DFT results

Q: What does r²SCAN+U give for K2InPuBr6 in P21/c?
A: The magnetic polarization J is 0.16 T.

Q: What does r²SCAN+rVV10 give for K3TlPu2S6 in C2/m?
A: The magnetic polarization J is 0.29 T.

Task: estimate the r2SCAN meta-GGA result for MnCu3Zn12 in P4/mmm.
Answer: magnetic polarization J 0.17 T and spin polarisation at the Fermi level -22 %

Q: What does r²SCAN+U give for Na2InPuI6 in R3?
A: The magnetic polarization J is 0.14 T.

Task: estimate the r2SCAN meta-GGA result for Sr2MgIr2 in Immm.
Answer: magnetic polarization J 0.063 T and spin polarisation at the Fermi level -28 %

Q: What does r2SCAN meta-GGA give for Li2CrS3 in C2/c?
A: The magnetic polarization J is 0.25 T and the spin polarisation at the Fermi level is 80 %.

Task: estimate the r2SCAN meta-GGA result for Cs2RhCl2F4 in I4/mmm.
Answer: magnetic polarization J 0.056 T

Q: What does r2SCAN meta-GGA give for ScPuO3 in Pnma?
A: The magnetic polarization J is 0.90 T.

Q: What does r²SCAN+rVV10 give for Tl3Mn2ZrTe6 in C2/m?
A: The magnetic polarization J is 0.30 T and the spin polarisation at the Fermi level is 82 %.

Q: What does r2SCAN meta-GGA give for Mg4CoSn in Immm?
A: The magnetic polarization J is 0.10 T and the spin polarisation at the Fermi level is 54 %.

Q: What does r2SCAN meta-GGA give for Ta2MnFe3 in P6_3/mmc?
A: The magnetic polarization J is 0.30 T and the spin polarisation at the Fermi level is -1 %.

Q: What does r²SCAN+U+rVV10 give for CdMn5Cl12 in C2/m?
A: The magnetic polarization J is 0.14 T.

Q: What does r2SCAN meta-GGA give for Sr4Ru4O11 in Pm?
A: The magnetic polarization J is 0.39 T and the spin polarisation at the Fermi level is -95 %.

Q: What does r2SCAN meta-GGA give for V2Ni8Pt in C2/m?
A: The magnetic polarization J is 0.22 T and the spin polarisation at the Fermi level is -34 %.

Q: What does r2SCAN meta-GGA give for Y2CuAl in Amm2?
A: The magnetic polarization J is 0.076 T and the spin polarisation at the Fermi level is 28 %.

Q: What does r2SCAN meta-GGA give for Cr5Si3B in P6_3/mcm?
A: The magnetic polarization J is 0.61 T and the spin polarisation at the Fermi level is 0.0 %.

Q: What does r2SCAN meta-GGA give for CeEu3O6 in R-3?
A: The magnetic polarization J is 1.34 T and the spin polarisation at the Fermi level is 100 %.

Q: What does r2SCAN meta-GGA give for Hf5CoRu4 in P4/mmm?
A: The magnetic polarization J is 0.087 T and the spin polarisation at the Fermi level is 40 %.

Task: estimate the r²SCAN+U result for NiMn2O4 in Imma.
Answer: magnetic polarization J 0.94 T
Measurements on NiMn2O4 (phase not stated) find a saturation moment per atom of 0.05 μB (4.2 K, cation distribution parameter y = 0.74).

Q: What does r²SCAN+U give for MnVSbO6 in Pbcn?
A: The magnetic polarization J is 0.59 T.

Task: estimate the r2SCAN meta-GGA result for FeCo3Ni8 in P-31m.
Answer: magnetic polarization J 1.30 T and spin polarisation at the Fermi level -67 %

Task: estimate the r2SCAN meta-GGA result for Ti4VMn5 in P4/mmm.
Answer: magnetic polarization J 0.32 T and spin polarisation at the Fermi level -64 %

Task: estimate the r²SCAN+U result for MnCrO4 in Cmcm.
Answer: magnetic polarization J 0.77 T
When Mn0.5Cr0.5O2 (alloy, orthorhombically distorted rutile, CaCl2 type, Pnnm) is measured, the saturation moment per atom is 0.107 μB.

Q: What does r2SCAN meta-GGA give for Ni3Cu4Au2 in C2/m?
A: The magnetic polarization J is 0.068 T and the spin polarisation at the Fermi level is -38 %.

Q: What does r2SCAN meta-GGA give for MnPtGa in P-6m2?
A: The magnetic polarization J is 1.06 T and the spin polarisation at the Fermi level is -20 %.
Experimentally, MnPtGa (Ni2In type, P63/mmc) has a saturation moment per atom of 1.05 μB (powder, magnetometry).

Task: estimate the r2SCAN meta-GGA result for SrLaSn2 in Pmc2_1.
Answer: magnetic polarization J 0.046 T and spin polarisation at the Fermi level -20 %

Task: estimate the r²SCAN+rVV10 result for Fr2RbEuCl6 in R-3m.
Answer: magnetic polarization J 0.18 T

Task: estimate the r2SCAN meta-GGA result for MnPd9Al2 in P4/mmm.
Answer: magnetic polarization J 0.29 T and spin polarisation at the Fermi level 0.0 %

Task: estimate the r²SCAN+rVV10 result for Rb8Rh3O8 in C2/m.
Answer: magnetic polarization J 0.060 T and spin polarisation at the Fermi level -28 %

Task: estimate the r²SCAN+U result for MnV3(PO4)6 in P1.
Answer: magnetic polarization J 0.11 T

Task: estimate the r2SCAN meta-GGA result for Sc6NiSn2 in P-62m.
Answer: magnetic polarization J 0.23 T and spin polarisation at the Fermi level 42 %

Task: estimate the r2SCAN meta-GGA result for La3YCo2 in C2/m.
Answer: magnetic polarization J 0.023 T and spin polarisation at the Fermi level -2 %